DFT results

formula; symmetry; system; experiment; theory; remark; result
Pb2SeTe; R-3m; -; -; DFT (PBEsol); -; "density 8.369 g/cc; average nearest-neighbor distance ⟨dNN⟩ 3.102 Å; lattice parameter along the a axis 4.433 Å; cell parameter along the c axis 21.71 Å; mean Pb-site bond distance (CN = 6) 3.136 Å"
In2HfGeO7; Cm; -; -; DFT (PBEsol); -; "density 6.381 g/cc; average nearest-neighbor distance ⟨dNN⟩ 1.888 Å; lattice parameter along the a axis 6.680 Å; lattice constant b 8.911 Å; cell parameter along the c axis 5.281 Å; conventional unit-cell parameter β 101.0 deg"
In2GaAs3; Cc; -; -; DFT (PBE); -; "density 5.267 g/cc; average nearest-neighbor distance ⟨dNN⟩ 2.551 Å; lattice parameter along the a axis 12.79 Å; lattice constant b 7.381 Å; cell parameter along the c axis 8.185 Å; conventional unit-cell parameter β 121.2 deg"
Sn2GePb; I212121; -; -; DFT (PBEsol); -; "density 6.507 g/cc; average nearest-neighbor distance ⟨dNN⟩ 2.733 Å; lattice parameter along the a axis 6.407 Å; lattice constant b 6.408 Å; cell parameter along the c axis 12.86 Å; mean Pb-site bond distance (CN = 4) 2.814 Å"
silver nickel phosphide AgNiP; Pnma; -; -; DFT (PBE); -; "density 7.739 g/cc; average nearest-neighbor distance ⟨dNN⟩ 2.432 Å; lattice parameter along the a axis 6.492 Å; lattice constant b 3.896 Å; cell parameter along the c axis 6.704 Å; mean Ag-site bond distance (CN = 13) 2.847 Å"
thallium tin fluoride TlSnF3; Pm-3m; -; -; DFT (PBEsol); -; "density 6.355 g/cc; average nearest-neighbor distance ⟨dNN⟩ 2.507 Å; lattice parameter along the a axis 4.631 Å; mean Tl-site bond distance (CN = 12) 3.275 Å"
cobalt selenide CoSe; P63/mmc; -; density 7.65 g/cm³ (NiAs type), a = 3.629, c = 5.301 Å (NiAs type); DFT (PBE); -; "density 7.821 g/cc; average nearest-neighbor distance ⟨dNN⟩ 2.454 Å; lattice parameter along the a axis 3.606 Å; cell parameter along the c axis 5.201 Å; mean Co-site bond distance (CN = 6) 2.454 Å"
CuAl2O4; Fd-3m; -; density 4532 kg/m³, or 4.532 g/cm³ (293 K), a = 8.083 Å (X-ray diffraction); DFT (PBEsol); not the ground state; "density 4.563 g/cc; average nearest-neighbor distance ⟨dNN⟩ 1.918 Å; lattice parameter along the a axis 8.085 Å; mean Cu-site bond distance (CN = 4) 1.949 Å"
Sb10S3; R-3m; -; -; PBE+D3(BJ); -; "density 6.215 g/cc; average nearest-neighbor distance ⟨dNN⟩ 2.852 Å; lattice parameter along the a axis 4.186 Å; cell parameter along the c axis 69.40 Å; average first-shell bond length around the S site 2.816 Å"
HfSiCSn; P3m1; -; -; rVV10; -; "density 7.630 g/cc; average nearest-neighbor distance ⟨dNN⟩ 2.289 Å; lattice parameter along the a axis 3.250 Å; cell parameter along the c axis 24.07 Å; average first-shell bond length around the Hf site 3.042 Å"
MoTiSe4; P-6m2; -; -; PBE+D3(BJ); -; "density 6.271 g/cc; average nearest-neighbor distance ⟨dNN⟩ 2.540 Å; lattice parameter along the a axis 3.356 Å; cell parameter along the c axis 12.48 Å; mean Ti-site bond distance (CN = 6) 2.537 Å"
W2Ti2STe7; Cm; -; -; rev-vdW-DF2; -; "density 7.590 g/cc; average nearest-neighbor distance ⟨dNN⟩ 2.668 Å; lattice parameter along the a axis 28.31 Å; lattice constant b 3.526 Å; cell parameter along the c axis 6.240 Å; conventional unit-cell parameter β 102.7 deg"
Ge3P4; P63/m; -; -; DFT (PBEsol); -; "density 3.519 g/cc; average nearest-neighbor distance ⟨dNN⟩ 2.340 Å; lattice parameter along the a axis 9.871 Å; cell parameter along the c axis 3.823 Å; mean P-site bond distance (CN = 3) 2.356 Å"
niobium tantalum germanide NbTaGe2; P4/mmm; -; -; DFT (PBE); -; "density 9.575 g/cc; average nearest-neighbor distance ⟨dNN⟩ 2.627 Å; lattice parameter along the a axis 3.716 Å; cell parameter along the c axis 5.264 Å; mean Ge-site bond distance (CN = 6) 2.629 Å"
W4Mo3N7; P-6m2; P-6m2 order with 14% unlike pairs; -; r2SCAN meta-GGA; -; "density 13.01 g/cc; average nearest-neighbor distance ⟨dNN⟩ 2.165 Å; lattice parameter along the a axis 2.864 Å; cell parameter along the c axis 20.15 Å"
manganese bismuth iodide Mn2BiI; P3m1; -; -; DFT (PBE); -; "density 6.939 g/cc; lattice parameter along the a axis 4.278 Å; cell parameter along the c axis 6.731 Å; mean I-site bond distance (CN = 6) 3.159 Å"
intermetallic Ru4Co; P-3m1; -; -; DFT (PBE); -; "density 11.59 g/cc; average nearest-neighbor distance ⟨dNN⟩ 2.596 Å; lattice parameter along the a axis 2.700 Å; cell parameter along the c axis 21.03 Å; mean Co-site bond distance (CN = 12) 2.607 Å"
SiC7; P-43m; +1.6% biaxial strain in the (001) plane; -; DFT (PBE); -; "density 3.279 g/cc; average nearest-neighbor distance ⟨dNN⟩ 1.645 Å; minimum first-shell distance around C 1.624 Å; longest center-to-vertex distance in the C coordination polyhedron 1.777 Å; relative change in the (001) interplanar spacing -0.634 %"
Ge5SnN8; Pm; -; -; DFT (PBE); -; "density 5.222 g/cc; average nearest-neighbor distance ⟨dNN⟩ 1.873 Å; lattice parameter along the a axis 8.215 Å; lattice constant b 3.176 Å; cell parameter along the c axis 8.298 Å; conventional unit-cell parameter β 119.3 deg"
Ca2Ge; Fm-3m; +4.5% biaxial strain in the (001) plane; -; DFT (PBE); -; "density 2.510 g/cc; average nearest-neighbor distance ⟨dNN⟩ 3.204 Å; minimum first-shell distance around Ca 3.204 Å; longest center-to-vertex distance in the Ca coordination polyhedron 3.204 Å; relative change in the (001) interplanar spacing -1.179 %"
intermetallic Zn5Pb; R32; -; -; DFT (PBE); -; "density 7.522 g/cc; average nearest-neighbor distance ⟨dNN⟩ 2.697 Å; lattice parameter along the a axis 4.689 Å; cell parameter along the c axis 18.58 Å; mean Pb-site bond distance (CN = 6) 2.859 Å"
baddeleyite TiO2; -; -; density 4.72 g/cm³ (akaogiite); DFT (PBEsol); -; "density 4.630 g/cc; average nearest-neighbor distance ⟨dNN⟩ 1.911 Å; lattice parameter along the a axis 4.782 Å; lattice constant b 4.863 Å; cell parameter along the c axis 5.003 Å; conventional unit-cell parameter β 100.0 deg"
aluminum niobium zirconium hydride AlNbZr2H6; Amm2; at 1.5 GPa; -; rVV10; -; "density 5.030 g/cc; average nearest-neighbor distance ⟨dNN⟩ 1.978 Å; mean Al-site bond distance (CN = 8) 2.265 Å"
indium gallium nitride In3GaN4; Cm; -; -; DFT (PBE); -; "density 6.536 g/cc; average nearest-neighbor distance ⟨dNN⟩ 2.074 Å; lattice parameter along the a axis 12.82 Å; lattice constant b 3.485 Å; cell parameter along the c axis 6.052 Å; conventional unit-cell parameter β 117.9 deg"